Sn₄Nb₆Hf₄MgC₈ (P2/m, no. 10), compare: mixture; LDA; V_LDA 14.82 Å³/atom; formation energy in the local density approximation -0.667 eV atom⁻¹
Hf5Si3 (P63/mcm), compare: mixture; LDA; V_LDA 17.56 Å³/atom; formation energy in the local density approximation -0.804 eV atom⁻¹; vs lab value: formation enthalpy = -559 kJ/mol (298 K)
Au₅Ba (P6/mmm, no. 191), compare: mixture; LDA; V_LDA 20.74 Å³/atom; formation energy in the local density approximation -0.452 eV atom⁻¹; vs lab value: volume = 21.23 Å³/atom (diffraction)
niobia (Pnma, no. 62), compare: structure; LDA; V_LDA 13.43 Å³/atom; formation energy in the local density approximation -2.921 eV atom⁻¹; vs lab value: Nb2O5 (C2/c): volume = 11.91 Å³/atom (diffraction); Nb2O5 (high-temperature form, P2/m): formation enthalpy = -454 kcal/mol (298 K)